First-principles data

A15 V3Au | MACE-MPA-0 (machine-learned potential) | volume 14.6 Å3/atom [experiment: V3Au (Pm-3m): volume 15.57 Å³/atom (diffraction)]
rock-salt CaO (Fm-3m), at 10 GPa | DFT (PBEsol) | volume 12.6 Å3/atom [experiment: CaO (Fm-3m) at ambient pressure: volume 13.92 Å³/atom (298 K, diffraction)]
MoNb2N3 (#187) | DFT (PBE) | volume 10.7 Å3/atom
CuAu-type In0.5Ga0.5P | rSCAN | volume 22.8 Å3/atom
antifluorite Na2Te | DFT (PBEsol) | volume 31.8 Å3/atom [experiment: volume 32.60 Å³/atom (diffraction)]
bcc In | DFT (PBEsol) | volume 25.9 Å3/atom [experiment: In (I4/mmm): volume 26.02 Å³/atom (diffraction)]
ordered K0.25Na0.75Cl (#221) | PET-OMAD-S (machine-learned potential) | volume 24.6 Å3/atom
B1 TiC, +1.6% biaxial strain in the (110) plane | PET-OMAD-S (machine-learned potential) | volume 10.1 Å3/atom [experiment: unstrained TiC (Fm-3m): volume 10.13 Å³/atom (diffraction)]
CaGeN2 (R-3m) | AM05 | volume 17.6 Å3/atom
B2 ScMg (#221) | rVV10 | volume 22.9 Å3/atom
spinel-type Li2MoO4 | PET-OMAD-S (machine-learned potential) | volume 10.6 Å3/atom [experiment: Li2MoO4 (R-3): volume 13.49 Å³/atom (150 K, diffraction)]
O3-NaRhO2 (#166), -3% biaxial strain in the (0001) plane | PET-OMat-S (machine-learned potential) | volume 10.7 Å3/atom [experiment: unstrained NaRhO2 (R-3m): volume 10.75 Å³/atom (diffraction)]